First-principles data

Formula & Symmetry & Case & Method & Remark & Result & experimental value \\
\hline
cubic KAlO$_2$ & - & - & PBEsol & - & theoretical smallest direct gap 2.934 eV & - \\
MnAlO3 & P-1 & +2.4% biaxial strain in the (001) plane, other dimensions held & PBE & - & theoretical smallest direct gap 1.370 eV & - \\
SnZnO2 & - & sheet & HSE06@PBE & - & theoretical smallest direct gap 2.805 eV & - \\
GaBNP & No. 187 & -0.5% biaxial strain in the (0001) plane & PBE+D3(BJ) & - & strain normal to the (0001) plane 0.134 % & - \\
paraelectric SbSI & Pnma & +2.4% uniaxial strain along [010] & LDA & - & mean electron effective mass 0.29 m_e & - \\
ordered Mg$_{0.5}$Cd$_{0.5}$Ga$_2$O$_4$ & No. 216 & - & MACE-MPA-0 (machine-learned potential) & - & shear modulus (Hill average) 62.14 GPa; Young's modulus (Hill average) 164.4 GPa; elastic constant C11 200.5 GPa; elastic constant C12 131.8 GPa; elastic constant C44 92.37 GPa; Poisson's ratio (Hill average) 0.323 & - \\
K$_2$TiWO$_6$ & No. 123 & - & r2SCAN & - & volume 12.1 Å³/atom & - \\
GaBP$_2$ & No. 156 & +2% biaxial strain in the (0001) plane & PBEsol & - & energy relative to the unstrained cell 9.616 meV/atom; mean in-plane stress, positive in tension 4.767 GPa & - \\
Nb$_2$CN & No. 129 & +4.5% uniaxial strain along [001] & PBE & - & lattice constant a 3.121 Å; lattice constant c 9.354 Å; density 7.724 g/cm³; mean distance to the nearest neighbour 2.209 Å; shortest distance from N to its first shell of neighbours 2.212 Å; longest distance from N to its first shell of neighbours 2.483 Å & - \\
TiSi3O8 & P-3m1 & P3m1 order with 20% unlike pairs & HSE06 & doubtful: it includes the strain energy of another functional's geometry & energy relative to the P3m1 order with 50% unlike pairs 16.95 meV/atom & - \\
Ta2NbW2C5 & C2/m & -1.5% uniaxial strain along [001] & r2SCAN & - & density of states within about 0.2 eV of the Fermi level 0.380 states/eV per atom; energy relative to the unstrained cell 3.348 meV/atom; uniaxial stress, positive in tension -6.546 GPa & - \\
AsTaCl$_8$ & No. 3 & on the lattice of SbTaCl8 & PBE+D3(BJ) & - & mean distance to the nearest neighbour 2.315 Å; mean distance from the As site to its 2 nearest neighbours 2.195 Å & - \\
vacancy-ordered double perovskite K$_2$TiCl$_6$ & - & +0.8% uniaxial strain along [110] & PBEsol & - & density 2.444 g/cm³; mean distance to the nearest neighbour 2.578 Å; shortest distance from Ti to its first shell of neighbours 2.331 Å; longest distance from Ti to its first shell of neighbours 2.335 Å; mean transverse strain -0.217 % & unstrained K2TiCl6 (Fm-3m): density = 2.4 g/cm³ (298 K) \\
ordered Sc$_{0.25}$In$_{0.25}$Ga$_{0.5}$N & No. 6 & - & PBEsol & - & formation energy -0.71 eV/atom & - \\
ZnSiO$_3$ & No. 8 & - & PBEsol & doubtful & hole mass (harmonic mean over directions) 1.454 m_e & - \\
Li5PS4Cl2 & Amm2 & -0.75% uniaxial strain along [010] & rev-vdW-DF2 & - & theoretical smallest direct gap 2.601 eV & - \\
InB5N3P3 & Amm2 & - & r2SCAN+D3(BJ) & - & volume 15.3 Å³/atom & - \\
Li2BiNbO6 & P4/m & at 4 GPa & PBEsol & - & density of states within about 0.2 eV of the Fermi level 0.030 states/eV per atom & - \\
AgLiTa$_2$O$_6$ & No. 146 & - & PBE & - & elastic constant C33 220.6 GPa; elastic constant C44 49.01 GPa; Poisson's ratio (Hill average) 0.275; longitudinal speed of sound in a polycrystal 4.861 km/s; transverse speed of sound in a polycrystal 2.708 km/s; elastic Debye temperature 393.3 K & - \\
ordered NiSi$_{0.25}$Ge$_{0.75}$ & No. 6 & - & SevenNet-l3i5 (machine-learned potential) & - & formation energy -0.36 eV/atom & - \\
MgGeN2 & R3m & - & PBE+D3 & - & bulk modulus 118 GPa & - \\
Li$_3$PO$_4$ & No. 62 & - & PBE & - & theoretical band gap 5.83 eV & optical gap = 8.37 eV (single crystal, 78 K, optical absorption edge at K = 100 cm-1) \\
KLaZr2O6 & Pmma & -0.75% biaxial strain in the (001) plane & PBE & - & longest distance from O to its first shell of neighbours 2.397 Å; strain normal to the (001) plane 0.517 % & - \\
FePd$_9$ & No. 187 & - & EAM (force field) & without LO-TO splitting & highest zone-center phonon frequency 231 cm-1 & - \\